First-principles data

EAM (force field) predicts that Co<sub>2</sub>Cu<sub>4</sub>AgNi (space group Pmm2, no. 25) has an average volume per atom of 12.4 Å3/atom.
PET-MAD-S 1.6 (machine-learned potential) predicts that TaPt<sub>6</sub>Ga (space group P4/mmm, no. 123) has an average volume per atom of 15.4 Å3/atom.
DFT-PBEsol gives ScGa<sub>3</sub>Al<sub>2</sub>N<sub>6</sub> (space group C222, no. 21) an average volume per atom of 11.5 Å3/atom.
DFT-PBEsol gives beta-nickel monoaluminide an average volume per atom of 11.7 Å3/atom. In the lab, it shows a volume of 11.96 Å³/atom (diffraction).
DFT (r2SCAN) gives Ti<sub>4</sub>MoSi<sub>3</sub> (space group Cmmm, no. 65) (external pressure of 2 GPa) an average volume per atom of 14.6 Å3/atom.
DFT (LDA) gives rhombohedral Bi (space group R-3m) (+1.5% uniaxial strain along [11-20]) an average volume per atom of 33.6 Å3/atom. Experimentally, unstrained Bi (R-3m) has a volume of 34.99 Å³/atom (4 K, diffraction).
EAM (force field) gives NiAu<sub>2</sub> (space group Cmmm, no. 65) (Cmmm configuration) (remark: doubtful: it relaxed to a cell whose proportions differ from the given one's by over 8%) an average volume per atom of 15.1 Å3/atom.
PET-OMat-S (machine-learned potential) gives PtPd<sub>2</sub>Au (space group P4/mmm, no. 123) an average volume per atom of 16.0 Å3/atom.